When unstrained LuVO4 (I41/amd) is measured, the highest zone-centre phonon is 901 cm⁻¹ (Raman). Within r2SCAN, zircon-type LuVO₄ in I4₁/amd (-1% uniaxial strain along [110]) (remark: without LO-TO splitting) is found to have a highest optical phonon frequency at Γ of 924 cm⁻¹.
Within r2SCAN, TaMo₄ in I4/m (+1.2% biaxial strain in the (001) plane) is found to have a volume per atom of 16.3 Å3/atom.
sulvanite-type Cu₃VTe₄ in P-43m was studied in PBEsol, where its formation energy equals -0.20 eV atom⁻¹.
Within AM05, Ba4Zn2BiAsSb2 in Pm (remark: doubtful: it includes the strain energy of another functional's geometry) is found to have a formation energy of -0.79 eV atom⁻¹.
Within MACE-MPA-0 (machine-learned potential), Y₃CuZn₂ in P4/mmm is found to have a K0 of 62 GPa.
MgAg₂SiS₄ in I-4 was studied in r2SCAN+rVV10, where its volume per atom equals 21.3 Å3/atom.
Within BEEF-vdW, Pb₂SnSSe₂ in P-3m1 (-2% biaxial strain in the (10-10) plane) is found to have a volume per atom of 28.5 Å3/atom.
GaAl₂P₃ in P3m1 (-2.4% uniaxial strain along [0001]) was studied in DD-r2SCANH, where its calculated Eg equals 2.20 eV.
Within TM, HfZr2RuN4 in I4/mmm (remark: doubtful: it includes the strain energy of another functional's geometry) is found to have a formation energy of -1.30 eV atom⁻¹.
Na₄AuI₂Cl in P2/m was studied in PBEsol+D3, where its formation energy equals -1.26 eV atom⁻¹.
Within DD-RSH-CAM, MgCdZn₂Te₄ in I-42m is found to have a calculated Eg of 2.46 eV.
Within PBEsol, Pb₄ZnS₅ in I-4m2 is found to have a formation energy of -0.35 eV atom⁻¹.
Within r2SCAN, K₂YO₆I in Fm-3m (+1% biaxial strain in the (001) plane) is found to have a volume per atom of 14.1 Å3/atom.
MgCuAl in I4mm was studied in HSE12s (remark: without LO-TO splitting), where its highest optical phonon frequency at Γ equals 263 cm⁻¹.
Within r2SCAN+SOC, BaRh₂Sn in R-3m (-0.75% uniaxial strain along [0001]) is found to have a mean density of states in a window of roughly ±0.2 eV centred on EF of 0.682 states/eV per atom, an average Fermi velocity of 4.436 10⁵ m/s, an energy difference ΔE with respect to the unstrained lattice of 0.394 meV per atom and a longitudinal stress in uniaxial tension (+) or compression (−) of -0.640 GPa.
Within PET-OMat-S (machine-learned potential), CaCoMnGe₂ in I-4m2 is found to have a volume per atom of 17.1 Å3/atom.